Simulation summary

ReSSe (P-6m2) was studied in DFT (LDA), where its V/N equals 17 Å³ per atom.

Sr2InSbO6 (P4/mmm) was studied in DFT (PBEsol), where its elastic tensor component C44 equals 36.85 GPa, its Poisson's ratio νH in the Hill approximation equals 0.303, its isotropic aggregate VP equals 6.107 km s⁻¹, its S-wave velocity of the polycrystalline material equals 3.249 km s⁻¹ and its Debye temperature (elastic) equals 451.6 K.

Within DFT (LDA), ZnB₂CSi (Pmn2₁) (at 4.5 GPa) is found to have a DOS within ~0.2 eV of EF of 0.147 states/eV per atom.

Within hybrid DFT (HSE06), Zn₃MgSe₄ (P3m1) (+4.5% biaxial strain in the (0001) plane, other dimensions held) is found to have a computed bandgap energy of 2.0 eV.

Sn₃Si₅ (P3m1) was studied in DFT (PBE), where its DOS within ~0.2 eV of EF equals 0.229 states/eV per atom.

Within MACE-MPA-0 (machine-learned potential), CoNiAl2 (Imm2) is found to have an E_f of -0.6 eV per atom.

As measured, NiTe2 (P-3m1) has a volume of 22.94 Å³/atom (diffraction). Within r2SCAN+rVV10, 1T-NiTe2 (P-3m1) is found to have a V/N of 23 Å³ per atom.

Experimentally, SnCdO3 (R-3) has a band gap of 3.07 eV (ilmenite). ilmenite SnCdO₃ was studied in PBE0@PBE, where its computed lowest direct band-gap energy E_dir equals 3.468 eV.

ZnPbS₂ (R-3m) (-4.5% biaxial strain in the (0001) plane) was studied in AM05, where its average electron effective mass equals 0.19 m_e.

scheelite HfGeO₄ (at 10 GPa) was studied in LAK (remark: doubtful), where its mh* (harmonic average over directions) equals 1.469 m_e.

AgC₆ (P6/mmm) was studied in GFN1-xTB (tight binding), where its V/N equals 13 Å³ per atom.

A sheet of CdSn3O4 was studied in LAK, where its computed lowest direct band-gap energy E_dir equals 1.412 eV.

GaAlP2 (P-4m2) (+0.5% biaxial strain in the (001) plane) was studied in MACE-MPA-0 (machine-learned potential), where its E_strain equals 0.375 meV per atom and its mean in-plane stress σ∥ (positive = tensile) equals 0.577 GPa.

Ga₃NPAs (P3m1) was studied in DFT (LDA), where its DOS within ~0.2 eV of EF equals 0.086 states/eV per atom.

Within DFT (PBEsol), In2Ga4P5As (Cm) (-3.6% uniaxial strain along [100]) is found to have a computed bandgap energy of 0.6 eV.

In the lab, CuP2 (P21/c) shows a = 5.8, b = 4.806, c = 7.526 Å (X-ray diffraction, on the paper's own axes). In the lab, unstrained CuP2 (P21/c) shows a density of 4.2 g/cm³. Within DFT (PBE), CuP2 (P21/c) (-0.5% biaxial strain in the (010) plane) is found to have a unit-cell parameter a of 5.775 angstrom, a b-axis lattice constant of 4.850 angstrom, a c of 7.504 angstrom, a crystallographic density Dx of 4.294 g/cm3, an average distance from each atom to its closest neighbor of 2.227 angstrom and a d_min(Cu–first shell) of 2.265 angstrom.

Within PW91, TaC (P3m1) is found to have a DOS within ~0.2 eV of EF of 0.477 states/eV per atom.

chalcopyrite MgSiN₂ (I-42d) (+1% uniaxial strain along [110]) was studied in DFT (PBEsol), where its lowest optical phonon frequency at Γ (imaginary shown as negative) equals 285.7 cm-1.

Within MACE-MPA-0 (machine-learned potential), MgSr (Pm-3m) (remark: without LO-TO splitting) is found to have a highest phonon wavenumber at q = 0 (without LO–TO splitting) of 158 cm-1.

In the lab, unstrained YNi (Pnma) shows a volume of 20.34 Å³/atom (diffraction). Within DFT (PBEsol), FeB-type YNi (Pnma) (+2.25% biaxial strain in the (100) plane) is found to have a V/N of 20 Å³ per atom.

Within hybrid DFT (HSE06), a sheet of WTe2 is found to have a CBM depth below vacuum of 3.3 eV.

Within PBE+D3, Zn₃Sn₂CdO₆ (Pmm2) is found to have a computed bandgap energy of 0.3 eV.

TiZrBa₂O₆ (Pmm2) (-0.75% uniaxial strain along [001]) was studied in PET-MAD-S 1.6 (machine-learned potential), where its E_strain equals 0.477 meV per atom and its stress along the uniaxial loading direction (positive for tension) equals -1.486 GPa.

Experimentally, unstrained CoSrO3 (Pm-3m) has a volume of 11.23 Å³/atom (diffraction). Within MACE-MPA-0 (machine-learned potential), cubic perovskite CoSrO₃ (-3% biaxial strain in the (001) plane) is found to have a V/N of 11 Å³ per atom.

PbGeCl4 (R-3m) was studied in WC, where its E_f equals -0.9 eV per atom.

CuRu₂LiO₆ (R32) was studied in AM05, where its V/N equals 10 Å³ per atom.

Within DFT (r2SCAN), TiZrHf₂O₈ (C222) is found to have a V/N of 13 Å³ per atom.

PbMgSSe (P3m1) was studied in WC, where its average electron effective mass equals 0.42 m_e.

Within DFT (LDA), a free-standing 2D crystal of W₂Te₃S (remark: doubtful) is found to have an ionization energy of 5.2 eV.

NiAl (R-3m) was studied in EAM (force field) (remark: doubtful: it relaxed to a cell whose proportions differ from the given one's by over 8%), where its lowest optical phonon frequency at Γ (imaginary shown as negative) equals 115.7 cm-1.

CuAgGeS₃ (Cm) was studied in DFT (PBE), where its crystallographic density Dx equals 4.502 g/cm3, its average distance from each atom to its closest neighbor equals 2.314 angstrom, its unit-cell parameter a equals 12.84 angstrom, its b-axis lattice constant equals 3.865 angstrom, its c equals 5.616 angstrom and its β angle of the conventional unit cell equals 115.8 degrees.

Within DFT (PBE), BiPd₂InSb₂ (R3m) is found to have a computed bandgap energy of 0.0 eV.